Formula & Space group & System & Method & Remark & Result & observed \\
\hline
Sc2Zr2GeS8 & C2/m & - & r²SCAN & - & density 3.35 g/cm³; energy above competing phases 54 meV/atom; cohesive energy 5.28 eV/atom & - \\
Ba7Bi2O12 & R32 & (11-23) facet & r2SCAN+rVV10 & may be polar & surface energy 0.96 J/m² & - \\
HfTi2O6 & C2/c & - & HSE06 & - & calculated band gap 4.04 eV & - \\
Nd3Pt2 & R-3 & - & r²SCAN & 4f moments left out & net magnetic moment 0.00 μB per atom & - \\
GaAlSe3 & Cmc21 & - & r2SCAN+rVV10 & - & volume 22.9 Å³ per atom & - \\
Ga2AlP3 & Cc & - & r²SCAN & - & volume 20.4 Å³ per atom & - \\
Nd2TbTaN4 & C2/c & - & PBEsol & 4f moments left out & net magnetic moment 0.00 μB per atom & - \\
PtSnTe & Pbca & - & r²SCAN & - & bulk modulus 101 GPa & - \\
Pd6CuSn2 & P42/mnm & - & r²SCAN & - & calculated band gap 0.00 eV & - \\
Ba9Pd6O2 & P-62m & - & r²SCAN & - & shear modulus 10 GPa; Young's modulus 28 GPa & - \\
B2 NiAl & - & - & r²SCAN & - & spin polarisation of the current, negative for the minority spin 0.00 %; lowest plasma frequency of any direction 7.34 eV; highest plasma frequency of any direction 7.34 eV; resistivity times mean free path 7.3 10⁻¹⁶ Ω m²; resistivity times mean free path, along the best axis 7.3 10⁻¹⁶ Ω m²; resistivity times mean free path, along the worst axis 7.3 10⁻¹⁶ Ω m² & - \\
Ba4Lu6O13 & Iba2 & - & r²SCAN & - & formation energy -3.45 eV per atom & - \\
Cu3Cd2Al3Te6Se2 & P2 & H_i & the study of a defect (r2SCAN, against HSE06's band edges) & - & defect's formation energy in mid-gap, under the growth that favours it 1.67 eV & - \\
ErZnGe & P63/mmc & - & a learned potential, on a structure that the potential relaxed and DFT didn't & - & volume by a learned potential, on a structure that it relaxed and DFT didn't 19.50 Å³ per atom; formation energy by a learned potential, on a structure that it relaxed and DFT didn't -0.649 eV per atom; energy above rivals by a learned potential, on a structure that it relaxed and DFT didn't 44 meV per atom & - \\
Cs2MgS3 & P21/c & - & HSE06 & - & calculated band gap 3.44 eV & - \\
Ag2ZnSiSe4 & I-4 & H_i & r2SCAN, against HSE06's band edges & - & defect's donor level, below the conduction-band bottom 0.69 eV; defect's deepest level, from the nearer band edge 0.69 eV; defect's acceptor level, above the valence-band top 1.29 eV; formation energy of interstitial H⁺ at the valence-band top 0.61 eV & - \\
Ni3Sn & Pmmn & (010) facet, no spin & r²SCAN & - & surface energy 1.58 J/m² & - \\
Ca2SbN3 & C2/m & - & r²SCAN & - & electronic permittivity by r2SCAN 6.66 & - \\
LiP3 & I212121 & - & r2SCAN+rVV10 & - & calculated least direct gap 1.02 eV & - \\
NaCo3Ge4 & R-3m & - & r²SCAN & - & volume 16.1 Å³ per atom & - \\
MgBeC & P4/nmm & - & r2SCAN+rVV10 & - & density 2.78 g/cm³; energy above competing phases 169 meV/atom; cohesive energy 4.45 eV/atom & - \\
BaSr3Ti4O12 & P4/mmm & - & HSE06 & - & calculated band gap with spin-orbit coupling 3.30 eV; density 5.42 g/cm³; energy above competing phases 4 meV/atom & Ba0.25Sr0.75TiO3 (alloy, Pm-3m): band gap 3.4 eV (film, UV-vis spectrophotometry) \\
ThPI & R-3m & - & r²SCAN & - & volume 35.9 Å³ per atom & - \\
BaSb2As & C2 & - & r2SCAN+rVV10 & - & shear modulus 22 GPa; Young's modulus 53 GPa & - \\